Calculated properties

ordered WGe0.2Si1.8 in Fmm2, orthorhombic by PET-OMat-S (machine-learned potential) => energy of formation -0.28 eV/atom
Ni3Al in Fm-3m, cubic by GGA-PBE => energy of formation -0.39 eV/atom; vs experiment: Ni3Al (Pm-3m): formation enthalpy -162 kJ/mol (solution calorimetry)
YSc2GaN4 in I-4m2, tetragonal by GGA-PBE => energy of formation -1.27 eV/atom
PbSiGe2 in R3m by GGA-PBEsol => energy of formation 0.23 eV/atom
LaYNb2O8 in C2, monoclinic by LDA (remark: doubtful: it includes the strain energy of another functional's geometry) => energy of formation -3.50 eV/atom
Au2Ag3Pd3 in P4mm by LDA => energy of formation -0.08 eV/atom
Ag5CuSn2 in Pmm2, orthorhombic by PET-MAD-S 1.6 (machine-learned potential) => energy of formation 0.06 eV/atom
HfZrTi2Se8 in P2/m by optB88-vdW => energy of formation -1.29 eV/atom
Ga2NAs in Pm, monoclinic by GGA-PBEsol => energy of formation -0.16 eV/atom
PtCu in Amm2, orthorhombic by LDA => energy of formation 0.13 eV/atom
Pd2Ga in P-62m by rev-vdW-DF2 => energy of formation -0.55 eV/atom; vs experiment: Pd2Ga (Pnma): formation enthalpy -193 kJ/mol (give or take 0.021, by high-temperature direct synthesis calorimetry)
NiO2 in R-3m by LDA => energy of formation -0.93 eV/atom
EuMo2Fe10 in Immm by PBE+U => energy of formation 0.11 eV/atom
In3Ni2 in P-3m1, trigonal by GGA-PBEsol (remark: doubtful: it includes the strain energy of another functional's geometry) => energy of formation -0.19 eV/atom; vs experiment: formation enthalpy -104 kJ/mol (at 298 K)
CuNbS3 in R3c, rhombohedral by MACE-MPA-0+D3(BJ) (machine-learned potential) => energy of formation -0.63 eV/atom
Al4PNS3 in P-6m2 by GGA-PBEsol => energy of formation -0.42 eV/atom
GaNiO3 in R-3, rhombohedral by revTPSS (remark: not the ground state; doubtful: it includes the strain energy of another functional's geometry) => energy of formation -1.24 eV/atom
ZrPd6Ge3Si3 in P-6m2 by r²SCAN => energy of formation -0.36 eV/atom
ordered CrSe0.5Te0.5 in Pmn21, orthorhombic by GGA-PBEsol => energy of formation -0.07 eV/atom
WMoSe3Te in P3m1 by rSCAN (remark: doubtful: it includes the strain energy of another functional's geometry) => energy of formation -0.53 eV/atom
LuCoAl in Amm2, orthorhombic by GGA-PBE => energy of formation -0.42 eV/atom
B4N3P in P-6m2, hexagonal by PBEsol+D3(BJ) => energy of formation -0.26 eV/atom
ordered Hf0.5Ti0.5 in Pm-3m, cubic by GGA-PBE => energy of formation 0.14 eV/atom
ordered Sn0.5Ge0.5S in R-3m, rhombohedral by GGA-PBEsol => energy of formation -0.35 eV/atom
Sb2GaP2As in P3m1 by GGA-PBE => energy of formation 0.09 eV/atom
In2GaSb2Bi in Cm, monoclinic by PET-MAD-S 1.6 (machine-learned potential) => energy of formation -0.17 eV/atom
TaNbWC3 in P-62c, hexagonal by GGA-PBE => energy of formation -0.05 eV/atom
K2Zn3N2Te in P6/mmm by LDA => energy of formation -0.28 eV/atom
TaWCN in P31m, trigonal by PET-OMAD-S (machine-learned potential) => energy of formation -0.68 eV/atom
Zn2Cr2Nb2O9 in P1 by PBE+U => energy of formation -2.38 eV/atom
Ti8C5 in R-3m, rhombohedral by SCAN => energy of formation -0.89 eV/atom
La3ScO4Cl4 in I4mm, tetragonal by GGA-PBE => energy of formation -3.09 eV/atom